First-principles data

| Compound | Symmetry | Case | Theory | Computed E_gap [eV] | experimental value |
|---|---|---|---|---|---|
| tetragonal BaTiO3 | P4mm | at 8 GPa | HSE06 | 3.4 | BaTiO3 (P4mm) at ambient pressure: band gap 3.2 eV |
| zinc-blende InP | - | (001)-plane biaxial strain: -1% | SCAN | 0.8 | unstrained InP (sphalerite, F-43m): band gap 1.35 eV (at Γ) |
| Cd3STe5Zn3 | Cm, No. 8 | (001)-plane biaxial strain: -1.5% | PBE | 0.7 | - |
| gamma-AlTi | P4/mmm, No. 123 | (100)-plane biaxial strain: +1.2% | LDA | 0.0 | unstrained AlTi (phase not stated): band gap 0 eV (metallic, no gap) |
| As | P63/mmc, No. 194 | - | PBE+D3(BJ) | 0.0 | As (amorphous): band gap 1.18 eV (300 K) |
| TiSiN2O | Cc | at 4 GPa | PBE0 | 4.8 | - |
| AlCuTe2 | - | 2D sheet, uniaxial strain of +3% in the sheet plane, transverse to the shortest primitive vector | optB88-vdW | 0.7 | - |
| GeLi3 | Fm-3m, No. 225 | - | PW91 | 0.0 | - |
| LiAsF6 | R-3 | - | PBE | 5.8 | - |
| AgAu2Sn | P-6m2, No. 187 | (0001)-plane biaxial strain: +1% | PBE | 0.0 | - |
| hexagonal GaN | - | (0001)-plane biaxial strain: +0.75% | PBE0@PBE | 3.5 | unstrained GaN (hexagonal, P63mc): band gap 3.44 eV (298 K) |
| rhombohedral KNbO3 | R3m | +1% uniaxial strain along [11-20] | r2SCAN | 2.7 | - |